Computed values

| Compound | Space group | System | experiment | Method | V/N [A^3/atom] |
|---|---|---|---|---|---|
| trigonal CaZn2Sb2 | P-3m1, no. 164 | - | volume = 25.50 Å³/atom (diffraction) | r2SCAN meta-GGA | 25.6 |
| trigonal Zr2CN | P-3m1, no. 164 | - | - | r2SCAN meta-GGA | 12.6 |
| D022 NbNi3 | - | - | volume = 12.14 Å³/atom (diffraction) | DFT-LDA | 11.5 |
| PtCu2Al | Fm-3m | - | - | PET-OMAD-S (machine-learned potential) | 12.9 |
| HfTi2C3 | P-3m1 | - | - | SevenNet-0 (machine-learned potential) | 11.1 |
| orthorhombic B2NP | Amm2, no. 38 | -3% [100] uniaxial strain | - | PBE+D3(BJ) | 10.2 |
| ScGaN2 | R-3m | -1% biaxial strain in the (0001) plane | - | GGA-PBEsol | 10.1 |
| β-SiC | - | +3% [111] uniaxial strain | unstrained SiC (F-43m): volume = 10.35 Å³/atom (diffraction) | CHGNet 0.3.0 (machine-learned potential) | 10.6 |
| fluorite-type SrCl2 | - | at 4.5 GPa | SrCl2 (Fm-3m) at ambient pressure: volume = 28.30 Å³/atom (diffraction) | GGA-PBE | 26.1 |
| CaF2-type NiSi2 | - | -0.75% [001] uniaxial strain | unstrained NiSi2 (Fm-3m): volume = 13.17 Å³/atom (diffraction) | r2SCAN meta-GGA | 13.0 |
| cubic TaMo | Pm-3m, no. 221 | - | - | r2SCAN meta-GGA | 16.6 |
| CsCl-type PdCu | - | at 10 GPa | PdCu (Pm-3m) at ambient pressure: volume = 13.34 Å³/atom (diffraction) | GGA-PBE | 13.0 |
| D022 TiAl3 | I4/mmm, no. 139 | - | - | DFT-LDA | 15.0 |
| tetragonal AlBAs2 | P-4m2, no. 115 | - | - | GGA-PBEsol | 18.0 |
| trigonal CaMg2Sb2 | P-3m1, no. 164 | - | volume = 28.51 Å³/atom (diffraction) | PET-OMat-S (machine-learned potential) | 28.9 |
| Ruddlesden-Popper Sr2TiO4 | I4/mmm, no. 139 | (001) in-plane biaxial strain of -1% | unstrained Sr2TiO4 (I4/mmm): volume = 13.58 Å³/atom (diffraction) | GGA-PBEsol | 13.3 |
| vacancy-ordered double perovskite Cs2SnCl6 | - | - | volume = 30.78 Å³/atom (diffraction) | GGA-PBEsol | 30.8 |
| Ag | - | - | volume = 16.87 Å³/atom (diffraction) | revPBE | 18.2 |
| rocksalt SnSb | - | - | volume = 28.79 Å³/atom (diffraction) | GGA-PBE | 29.5 |
| Au | - | - | volume = 16.96 Å³/atom (diffraction) | SCAN | 17.1 |
| tetragonal ordered Zr0.25Ti0.5Hf0.25N | P4mm, no. 99 | - | - | MACE-MPA-0 (machine-learned potential) | 10.9 |
| rock-salt NbC | Fm-3m | at 6 GPa | NbC (Fm-3m) at ambient pressure: volume = 11.16 Å³/atom (diffraction) | MEAM (force field) | 11.7 |
| monoclinic ordered Sc0.25Al0.75N | Cm, no. 8 | - | - | PET-OMAD-S (machine-learned potential) | 11.3 |
| hexagonal MoRu5 | P-6m2, no. 187 | - | - | GGA-PBE | 14.1 |
| trigonal SrZn2As2 | P-3m1, no. 164 | - | - | GGA-PBEsol | 21.9 |
| zinc-blende ZnSe | F-43m | - | volume = 22.55 Å³/atom (diffraction) | AM05 | 23.1 |
| trigonal InGaAlN3 | P3m1, no. 156 | - | - | GGA-PBE | 12.9 |
| cubic RhAl3 | Pm-3m, no. 221 | - | - | PW91 | 14.6 |
| zinc-blende AlP | F-43m | - | - | PET-OMat-S (machine-learned potential) | 20.9 |
| B2NAs | P-4m2 | - | - | r2SCAN meta-GGA | 9.6 |
| hexagonal MgB2 | - | - | volume = 9.68 Å³/atom (diffraction) | SevenNet-0 (machine-learned potential) | 9.6 |
| MgO | - | - | volume = 9.34 Å³/atom (300 K, diffraction) | GGA-PBE | 9.6 |